Simulation summary

ordered In$_{0.875}$Al$_{0.125}$As [No. 25], neutral As on the In site (AsIn) (site 3 of 5), simulation box of 32 atoms / r²SCAN / average outward displacement of the defect's nearest neighbors: -0.016 Å / maximum host-atom displacement: 0.062 Å
RaCa2As2 [P-3m1] / HISS+SOC / calculated energy band gap: 2.26 eV
Bi$_{2}$MgSrCs$_{2}$ [No. 115], neutral Bi self-interstitial (Bi$_{\mathrm{i}}$), simulation box of 24 atoms / PBEsol / net spin magnetization integrated over the cell: 1 μB / largest local spin magnetic moment μ$_{spin}$: 0.161 μB
Zn$_{7}$S$_{6}$Te [No. 1] / HSE06 / calculated widest gap in the density of states around E$_{F}$: 2.022 eV / calculated gap between the highest occupied and lowest unoccupied levels: 2.022 eV
(110)-oriented AuNaC$_{2}$ surface [No. 123], 5.3 Å thick film / PBEsol+D3 (remark: doubtful: it includes the strain energy of another functional's geometry) / γ$_{surf}$: 0.42 J m⁻²
InPt$_{3}$La$_{2}$Si$_{4}$ [No. 21], Ge dopant on a Si site (GeSi) (site 3 of 3), substitution level 1/12 / PBEsol / density of states N(E) averaged over approximately E$_{F}$ ± 0.4 eV: 0.314 states/eV per atom
(100)-oriented RhY$_{2}$Si$_{2}$ surface [No. 127], 13.0 Å thick film / r²SCAN / mean NN distance: 2.668 Å / film thickness measured between the outermost atomic centers: 12.13 Å / minimum interatomic distance: 2.471 Å
majindeite (Mo$_{3}$Mg$_{2}$O$_{8}$), Zn dopant on a Mo site (ZnMo), substitution level 1/6 / r²SCAN+D3(BJ)-ATM (remark: doubtful: a label or description may not fit the structure that was computed) / calculated widest gap in the density of states around E$_{F}$: 0.769 eV / calculated gap between the highest occupied and lowest unoccupied levels: 0.769 eV
NpB$_{2}$C [No. 166] / HSE06 / density of states N(E) averaged over approximately E$_{F}$ ± 0.4 eV: 0.210 states/eV per atom / spin polarization near E$_{F}$: 33.10 % / largest local spin magnetic moment μ$_{spin}$: 3.111 μB [measured: ordered moment = 0.3 μB (for Np, 4 K, 237Np Mössbauer spectroscopy)]
ordered Sn$_{0.5}$Ge$_{0.5}$Te, Sb dopant on a Te site (SbTe) (5-fold site) in a sheet, substitution level 1/18 / HSE06 / calculated widest gap in the density of states around E$_{F}$: 0.954 eV / calculated gap between the highest occupied and lowest unoccupied levels: 0.000 eV
zircon-type ZrSiO$_{4}$, Be dopant on a Si site (BeSi), 25% Be substitution / PBEsol / net spin magnetization integrated over the cell: 2 μB / largest local spin magnetic moment μ$_{spin}$: 0.313 μB
(110)-oriented half-Heusler BiNiZr surface, 4.4 Å thick film / r²SCAN+rVV10 / γ$_{surf}$: 1.30 J m⁻²
Ag$_{6}$La$_{2}$Ca [No. 191] / PET-OMat-S (machine-learned potential) / E$_{form}$: -0.30 eV per atom
MgTiTa2O8 [C2], neutral Ta vacancy (8-fold site), 48-atom cell / WC / calculated widest gap in the density of states around E$_{F}$: 2.324 eV / calculated gap between the highest occupied and lowest unoccupied levels: 0.296 eV
A15 AlV$_{3}$, Re dopant on an Al site (Re$_{\mathrm{Al}}$), substitution level 1/8 / SOGGA / density of states N(E) averaged over approximately E$_{F}$ ± 0.4 eV: 1.344 states/eV per atom
(100)-oriented MgBaO$_{2}$ surface [No. 129], 7.8 Å thick film / PBEsol / γ$_{surf}$: 0.89 J m⁻²